Computed values

1. B2 TiZn in Pm-3m: LDA (remark: doubtful: it includes the strain energy of another functional's geometry) formation energy -0.22 eV/atom
2. Ta<sub>3</sub>AlC<sub>2</sub> in P6<sub>3</sub>/mmc, hexagonal, Cd<sub>Al</sub> center, 16.7% Cd doping: PBE (remark: doubtful) density of states within about 0.4 eV of the Fermi level 0.235 states/eV per atom
3. wurtzite GaAs, (10-10) face, thickness t = 3.5 Å: PBE0@PBE electron affinity 2.89 eV; vs experiment: GaAs (F-43m): electron affinity = 4.07 eV (300 K)
4. In<sub>2</sub>SeS in Cm, monoclinic, sheet, 2-layer stack: r2SCAN+D3(BJ) calculated band gap 2.07 eV
5. TiOsP in P31m, trigonal, V<sub>Ti</sub><sup>0</sup> center, cell size N<sub>atoms</sub> = 27: PBEsol mean outward shift of the defect site's first shell of neighbours 0.008 Å, largest shift of a host atom 0.514 Å
6. HfSi, (100) film, around 14 angstroms thick, outermost hafnium swapped out for titanium: PBEsol work function 3.15 eV
7. Ti<sub>2</sub>PtPdSi<sub>2</sub> in Pmn2<sub>1</sub>, orthorhombic, (100) face, thickness t = 3.8 Å: r2SCAN surface energy 2.14 J/m2
8. TiMoSSe<sub>3</sub> in P3m1, trigonal, V<sub>Ti</sub><sup>0</sup> center (next to 6 Se), pure-element reservoirs, 36-atom supercell: PBE+D3(BJ) formation energy 4.81 eV
9. Ni<sub>3</sub>PdPt<sub>2</sub>Si<sub>3</sub> in Amm2, orthorhombic: WC (remark: doubtful: it includes the strain energy of another functional's geometry) energy of mixing from Pd4Pt2Si3 and Ni4Pt2Si3 in the Amm2 structure 53.47 meV/atom
10. InAlAs2 in Ima2, neutral Al vacancy (site 2 of 2), 32-atom cell, from the pure elements: PBE+D3(BJ) (remark: doubtful: it includes the strain energy of another functional's geometry) formation energy 3.65 eV
11. ScAuGe in P63mc: PBE lattice constant a 4.365 Å, lattice constant c 6.905 Å, density 9.170 g/cm³, mean distance to the nearest neighbour 2.696 Å, shortest distance between two atoms 2.613 Å; vs experiment: a = 4.308 Å (Guinier powder X-ray diffraction)
12. ScInN<sub>2</sub> in R-3m, rhombohedral, V<sub>In</sub><sup>0</sup> center, pure-element reservoirs, 28-atom supercell: PET-OMat-S (machine-learned potential) formation energy 4.09 eV
13. RhCo in R-3m, (11-20) surface, 7.9 Å film: LDA (VWN) (remark: doubtful: it includes the strain energy of another functional's geometry) surface energy 2.77 J/m2
14. Pb3ZrTiSnO9 in Pm: MACE-MPA-0 (machine-learned potential) volume 14.5 Å³/atom
15. wurtzite GaP, (11-20) face, thickness t = 7.7 Å: PBEsol ionization energy 5.54 eV; vs experiment: GaP (F-43m): ionisation energy = 6.05 eV
16. InGaZnO<sub>4</sub> in R3m, rhombohedral, F<sub>O</sub> center (next to 3 In and 1 Zn), site fraction 1/16: r2SCAN+D3(BJ)-ATM substitution energy 0.37 eV